* (001) Co1 Dy2 Ge2 surface (C2/m), outermost layer Dy, subsurface Ge: DFT (r2SCAN) electron work function 3.3 eV
* (100) gamma-nickel surface, outermost layer Ni, subsurface Ni: DFT (r2SCAN) electron work function 5.0 eV; vs expt.: work function = 5.22 eV ((100) face, photoelectric)
* (100) half-Heusler yttrium palladium bismuthide surface, outermost layer a half-occupied layer of Pd, subsurface YBi: DFT (r2SCAN) electron work function 3.5 eV
* (0001) Hf1 Ru4 Zr3 surface (R-3m), outermost layer a half-occupied layer of Ru, subsurface Zr, Ru, Zr, Ru and Hf: DFT (r2SCAN) electron work function 3.6 eV
* (0001) Dy5 Tl3 surface (P6₃/mcm), outermost layer a half-occupied layer of Dy, subsurface Dy₃Tl₃: DFT (r2SCAN) electron work function 3.1 eV
* (0001) Cu1 Ni3 Si2 Sr2 surface (P3m1), outermost layer a half-occupied layer of Sr, subsurface Ni: DFT (r2SCAN) electron work function 2.4 eV
* (011) magnesium heptaboride surface (Imma), outermost layer 2 B, subsurface MgB₂: DFT (r2SCAN) electron work function 5.0 eV
* (110) Remeika phase La₃Ru₄Sn₁₃ surface, outermost layer 2 Sn, subsurface La: DFT (r2SCAN) electron work function 3.7 eV
* LaIrIn4 (Cmcm), (010) surface, ending in half a plane of In over In: DFT (r2SCAN) electron work function 4.1 eV
* (001) Sn1 Te3 Y4 surface (I4/mmm), outermost layer Y₂SnTe, subsurface Y: r2SCAN+rVV10 electron work function 3.5 eV
* (211) filled skutterudite TbFe₄P₁₂ surface, outermost layer P, subsurface TbFe₂: DFT (r2SCAN) electron work function 4.1 eV
* (101) Al1 Rh4 Sn1 Zn2 surface (P4/mmm), outermost layer 2 Rh, subsurface AlSn: DFT (r2SCAN) electron work function 4.7 eV
* PdAg2S (Cmcm), (100) surface, ending in Ag over PdS: DFT (r2SCAN) electron work function 3.5 eV
* (0001) Al3 Ni2 Y1 surface (P6/mmm), outermost layer YNi₆Al₃, subsurface Y₂Al₆: DFT (r2SCAN) electron work function 4.3 eV
* (101) Nb1 Rh1 surface (Pmma), outermost layer Rh, subsurface Nb: DFT (r2SCAN) electron work function 4.5 eV
* SrAu2InAl (P4/nmm), (001) surface, ending in 2 In over Au: DFT (r2SCAN) electron work function 4.0 eV
* (110) La5 Sn3 surface (I4/mcm), outermost layer La₂Sn₂, subsurface 2 La: DFT (r2SCAN) electron work function 3.2 eV
* (10-10) Cu2 La1 Mg1 surface (P6₃/mmc), outermost layer LaCu₂, subsurface LaCu₂: DFT (r2SCAN) electron work function 3.1 eV
* (10-1) calcium diantimonide surface (P2₁/m), outermost layer Sb, subsurface Sb: r2SCAN+rVV10 electron work function 4.5 eV
* (101) Cu1 Zr2 surface (I4/mmm), outermost layer Cu, subsurface Zr: DFT (r2SCAN) electron work function 4.0 eV
* Pt7Cu (Fm-3m), (110) surface, ending in half a plane of Pt over Pt3Cu: DFT (r2SCAN) electron work function 5.3 eV
* (011) Ba1 O16 V8 surface (P-1), outermost layer Ba, subsurface 2 O: DFT (r2SCAN) electron work function 2.9 eV
* (100) rock-salt tin arsenide surface, outermost layer SnAs, subsurface SnAs: DFT (r2SCAN) electron work function 4.3 eV
* (001) B2 C1 Co2 Pr1 surface (I4/mmm), outermost layer PrC, subsurface B: DFT (r2SCAN) electron work function 2.5 eV